Fe2Co2PtNi (Amm2), +2.4% biaxial strain in the (010) plane, other dimensions held / PBEsol / net magnetic moment: 1.6 μB/atom
W2MoO9 (P-3m1), -1.2% biaxial strain in the (11-20) plane / PBEsol / energy relative to the unstrained cell: 5.460 meV/atom / mean in-plane stress, positive in tension: -5.188 GPa
HfSiO4 (F-43m) / r2SCAN (remark: doubtful) / hole mass (harmonic mean over directions): 1.965 m_e
Ni2AgSn (Fm-3m), biaxial ε∥ = +0.8%, (111) plane / revPBE / density of states at the Fermi level: 0.594 states/eV per atom / mean Fermi velocity: 5.986 10⁵ m/s
Nb3Mo3NiAl (Pmm2) / LDA / density: 8.941 g/cm³ / mean distance to the nearest neighbour: 2.526 Å / lattice constant a: 4.944 Å / lattice constant b: 4.968 Å / lattice constant c: 4.932 Å / mean distance from the Ni site to its 12 nearest neighbours: 2.762 Å
Sn3GeO8 (Immm) / PBEsol (remark: doubtful: it includes the strain energy of another functional's geometry) / energy relative to the Pmm2 order: -7.637 meV/atom
CdZnV4O8 (F-43m) / LDA / volume: 10 Å³/atom
GaAlSb2 (R3m) / LDA / volume: 28 Å³/atom
SrPtZn (Ima2), biaxial ε∥ = -1.6%, (001) plane / PBE / strain normal to the (001) plane: 1.460 %
theta-Al2O3 / PBE / volume: 10 Å³/atom; vs experimental value: volume = 9.37 Å³/atom (diffraction)
BaCa3O4 (C2/m), biaxial ε∥ = -2.25%, (010) plane / HSE06@PBE / computed band gap: 4.6 eV
ZrNbCN (P4/mmm), biaxial ε∥ = +1%, (001) plane / PET-OMat-S (machine-learned potential) / volume: 12 Å³/atom